First-principles data

| compound | space group | case | method | paramagnetic bandgap Eg calculated with DMFT [eV] | largest PM-state long-lived site magnetic moment along one axis calculated with DMFT [μB] | maximum instantaneous local moment along a single axis (DMFT) [μB] | experiment |
|---|---|---|---|---|---|---|---|
| β-Mn2V2O7 | C2/m, monoclinic | double counting: following, kelvin: 600 | PBEsol+DMFT at 600 K, paramagnetic | 2.5 | 4.8 | 4.82 | Mn2V2O7 (beta, monoclinic thortveitite-like, C2/m): band gap = 1.75 eV (powder, UV-vis diffuse reflectance) |